Computed values

At the SCAN level, a two-dimensional (2D) nanosheet of MoSSe (Imm2) (2-layer-thick film) shows a calculated bandgap of 1.24 eV. Measurements on MoSSe (P3m1) find a band gap of 1.96 eV (film, 1 layer, 13 K, scanning tunnelling spectroscopy).
According to DFT-PBE, the (100) surface of ZrLi (P4/nmm) (4.5 Å film) has a calculated bandgap of 0.00 eV.
At the PBE+U level, the (100) surface of rutile VO2 (d_slab = 6.9 Å) shows a calculated bandgap of 0.00 eV. In experiments on bulk VO2 (P21/c), the band gap is 0.6 eV (298 K).
According to DFT (r2SCAN), ordered Hf0.5Zr0.5N (P2/m) has a calculated bandgap of 0.00 eV.
According to DFT (r2SCAN), the (010) surface of WMo3 (Immm) (8.9 Å film) has a calculated bandgap of 0.00 eV.
According to HSE06@PBE, the (100) surface of HPbOBr (Pnma) (10.9 Å film) has a calculated bandgap of 3.79 eV.
At the DFT (LDA) level, OsSbSe (P2_1/c) shows a calculated bandgap of 1.11 eV.
According to HSE06@PBE, the (010) surface of B4N3P (Cm) (d_slab = 5.5 Å) (remark: doubtful: the cells may differ in a second way, such as a distortion that only some of them made, so their differences needn't come from the stated change) has a calculated bandgap of 3.92 eV.